Simulation summary

orthorhombic CaIrGaSn (Cmc21, #36) was studied in DFT-r2SCAN, where its calculated Eg equals 0.00 eV.
cubic MnRhTe (F-43m, #216) was studied in DFT-HSE06, where its calculated Eg equals 0.00 eV.
Within DFT-r2SCAN, monoclinic Cs4PtO4 (C2/m, #12) (-1.5% biaxial strain in the (001) plane) is found to have a calculated Eg of 0.00 eV.
triclinic Pd8Ni3Pt (P1, #1) was studied in optPBE-vdW, where its calculated Eg equals 0.00 eV.
trigonal RuCoAg2Al6 (P3m1, #156) was studied in DFT-r2SCAN, where its calculated Eg equals 0.00 eV.
Within HSE06@PBE, rhombohedral NaBiS2 (R-3m, #166) is found to have a calculated Eg of 2.12 eV. In experiments on NaBiS2 (alloy, Fm-3m), the band gap is 1.4 eV (nanostructure, optical absorption).
Within DFT (LDA), LaNiO3 (R-3c) (+2.4% uniaxial strain along [1-100]) is found to have a calculated Eg of 0.00 eV. Experimentally, unstrained LaNiO3 (R-3c) has a band gap of 0 eV (a metal, no gap).
monoclinic GeS2 (P21/c, #14) (on the lattice of SiS2) was studied in DFT (LDA), where its calculated Eg equals 2.16 eV. Experiment gives unstrained GeS2 (amorphous) an optical gap of 3.07 eV.
monoclinic TaTiSn2Se8 (C2/m, #12) was studied in DFT-HSE06, where its calculated Eg equals 0.00 eV.
rhombohedral BaBiO3 (R-3) was studied in DFT-HSE06, where its calculated Eg equals 0.98 eV.
Within optB88-vdW, tetragonal Co4RhAl5 (P4/mmm, #123) is found to have a calculated Eg of 0.00 eV.
tetragonal InAlTe2 (I4/mcm, #140) was studied in DFT-r2SCAN (remark: doubtful: this method may have relaxed the cell to another structure than the given one), where its calculated Eg equals 0.46 eV.
tetragonal ScGa2Al2 (I4/mmm, #139) (on the lattice of YbGa2Al2) was studied in DFT-HSE06, where its calculated Eg equals 0.00 eV.
orthorhombic Fe5In2Si (Fmmm, #69) (on the lattice of Fe5Al2Si) was studied in DFT-HSE06, where its calculated Eg equals 0.00 eV.
orthorhombic Mo3Nb (Cmcm, #63) was studied in DFT (LDA), where its calculated Eg equals 0.00 eV.
rhombohedral Sc2Rh4ZnSn (R-3m, #166) was studied in HSEsol, where its calculated Eg equals 0.00 eV.
trigonal Ga3Se2S (P3m1, #156) (at 8 GPa) was studied in DFT-r2SCAN, where its calculated Eg equals 1.02 eV.
CaF2-type PtAl2 (+2% uniaxial strain along [111], other dimensions held) was studied in WC, where its calculated Eg equals 0.00 eV. Experiment gives unstrained PtAl2 (Fm-3m) a band gap of 0 eV (a metal, no gap).
tetragonal Cs2FeBrF6 (I4/mmm, #139) (spins alternating (110) planes) was studied in N12-SX, where its calculated Eg equals 2.50 eV.
orthorhombic SrCaMg2Ag4 (Pmm2, #25) (-1.2% biaxial strain in the (010) plane) was studied in DFT-HSE06, where its calculated Eg equals 0.00 eV.
Within DFT-PBEsol, trigonal Cd5BeSSe5 (P3m1, #156) is found to have a calculated Eg of 0.65 eV.
rhombohedral TiFeO3 (R3c, #161) was studied in DFT (LDA), where its calculated Eg equals 0.00 eV.
Within DFT-HSE06, tetragonal SrTe3 (P-421m, #113) is found to have a calculated Eg of 1.26 eV.
Cu4Ge (P4/nbm) was studied in DFT-HSE06, where its calculated Eg equals 0.00 eV.